rigid-ion Morse (force field) run on Ge1 O4 Si1 (space group P1) finished: atomic volume = 20.1 Å3/atom
GGA-PBEsol run on CdIn2S4 (cadmium thioindate) (space group Ama2) finished: atomic volume = 25.2 Å3/atom; vs experimental value: CdIn2S4 (Fd-3m): volume 22.48 Å³/atom (diffraction)
PBE+D3(BJ) run on Bi3 Sb1 Se3 Te3 (space group Cm) (remark: doubtful: the gap is so narrow that the bands may be inverted) finished: hole effective mass mh* harmonically averaged over directions = 0.121 m₀
GGA-PBEsol run on Ge1 Si1 Ti1 (space group F222) finished: atomic volume = 14.7 Å3/atom
GGA-PBEsol run on Sc2InN3 (scandium indium nitride) (space group C2/m) finished: mean interatomic distance between indium and its 6 nearest neighbouring atoms = 2.302 angstrom
HSE run on Sc2In2AlN5 (scandium indium aluminum nitride) (space group C2/m), neutral N vacancy defect (VN) (next to 2 In and 4 Sc), 30-atom simulation cell finished: computed largest energy gap near the Fermi level = 1.131 eV, computed gap between the highest occupied and lowest unoccupied levels = 0.000 eV
HSE run on zinc blende cadmium(II) selenide, (110) face, 10.7 Å slab finished: ionization potential = 6.22 eV; vs experimental value: CdSe (phase not stated): ionisation energy 6.62 eV (single crystal, (110) face, 1x1 surface)
LDA run on Ga2 S1 Se1 (space group P63mc), 2D sheet, 1L (remark: doubtful) finished: electron affinity χ = 3.98 eV